Computed values

## AlPd<sub>3</sub> (I4/mcm, no. 140)
DFT (PBEsol) results
V/N: 14.3 Å3/atom

## Co<sub>2</sub>Ni<sub>3</sub>PtSi<sub>6</sub> (Pm, no. 6)
DFT (r2SCAN) results
V/N: 11.8 Å3/atom

## ferruccite (NaBF4) (Cmcm)
optB88-vdW results
V/N: 12.1 Å3/atom
measured: volume = 12.11 Å³/atom (diffraction)

## CeS<sub>6</sub>Y<sub>3</sub> (P2<sub>1</sub>/m, no. 11)
DFT (PBEsol) results
V/N: 22.7 Å3/atom

## Mo<sub>5</sub>Ti<sub>2</sub> (R-3m, no. 166)
EAM (force field) results
V/N: 16.1 Å3/atom

## AgBi2O3F (P21/m)
r2SCAN+D4 results
V/N: 16.2 Å3/atom

## ordered GaTe<sub>0.5</sub>S<sub>0.5</sub> (C2/m, no. 12)
PET-OMAD-S+D3(BJ) (machine-learned potential) results
V/N: 24.7 Å3/atom

## Ba<sub>2</sub>InTe<sub>4</sub> (P2<sub>1</sub>/m, no. 11)
PET-OMAD-S (machine-learned potential) results
V/N: 36.7 Å3/atom

## Cu4Zn2Ge2S4Te3Se (P1)
DFT (r2SCAN) results
V/N: 21.9 Å3/atom

## Zr4N3 (I4/mmm)
r2SCAN+D3(BJ) results
V/N: 13.7 Å3/atom

## ordered Sr<sub>0.5</sub>Ca<sub>0.5</sub>PdO<sub>3</sub> (Amm2, no. 38)
DFT-LDA results
V/N: 11.2 Å3/atom

## Al<sub>2</sub>InIr<sub>2</sub>NiTi<sub>3</sub> (Amm2, no. 38)
DFT (r2SCAN) results
V/N: 15.3 Å3/atom

## Ni<sub>4</sub>TaZr (F-43m, no. 216)
DFT (r2SCAN) results
V/N: 13.2 Å3/atom

## HfO<sub>2</sub> (P4<sub>2</sub>/nmc, no. 137)
hybrid DFT (HSE06) results
V/N: 11.1 Å3/atom
measured: HfO2 (P21/c): volume = 11.53 Å³/atom (diffraction)

## GaNi<sub>2</sub>Sc<sub>3</sub> (P4/mmm, no. 123)
DFT (r2SCAN) results
V/N: 16.6 Å3/atom

## Au<sub>4</sub>MgYZn<sub>2</sub> (R-3m, no. 166)
MACE-MPA-0 (machine-learned potential) results
V/N: 18.7 Å3/atom

## Cd<sub>2</sub>P<sub>4</sub>Sr<sub>3</sub> (C2/m, no. 12)
DFT (r2SCAN) results
V/N: 24.9 Å3/atom

## Ga4Al2PSb3As2 (P1)
DFT (PBEsol) results
V/N: 25.1 Å3/atom

## C<sub>2</sub>CsPtRb (P3m1, no. 156)
DFT (PBEsol) results
V/N: 27.0 Å3/atom

## FeGa<sub>6</sub>Zn<sub>2</sub> (P-62m, no. 189)
DFT (r2SCAN) results
V/N: 15.5 Å3/atom

## ordered FeIrMnAl<sub>0.5</sub>Ga<sub>0.5</sub> (P-4m2, no. 115)
DFT (r2SCAN) results
V/N: 13.5 Å3/atom

## NaGaTe2 (C2/m)
PET-MAD-S 1.6 (machine-learned potential) results
V/N: 27.6 Å3/atom

## ordered Hf<sub>0.5</sub>Zr<sub>1.5</sub>Pd (P4mm, no. 99)
DFT (r2SCAN) results
V/N: 19.8 Å3/atom

## AgInSeTe (Cc, no. 9)
DFT (PBEsol) results
V/N: 30.1 Å3/atom

## AsNV<sub>2</sub> (P6<sub>3</sub>/mmc, no. 194)
DFT (PBEsol) results
V/N: 11.4 Å3/atom

## MnPt2Ni4 (P-1)
DFT (r2SCAN) results
V/N: 12.6 Å3/atom

## K3AuBr2 (Immm)
MACE-MPA-0 (machine-learned potential) results
V/N: 37.8 Å3/atom

## BiIn<sub>3</sub>S<sub>2</sub>SeTe<sub>3</sub> (Imm2, no. 44)
MACE-MPA-0 (machine-learned potential) results
V/N: 28.4 Å3/atom

## TiIrGe (Pnma)
DFT (r2SCAN) results
V/N: 15.2 Å3/atom

## MgMo<sub>2</sub>Si<sub>2</sub> (P4/mbm, no. 127)
DFT (r2SCAN) results
V/N: 14.5 Å3/atom

## Sc6HfZr (Pmm2)
hybrid DFT (HSE06) results
V/N: 24.4 Å3/atom

## CoFeNiPd (P2/m, no. 10)
DFT (PBEsol) results
V/N: 11.9 Å3/atom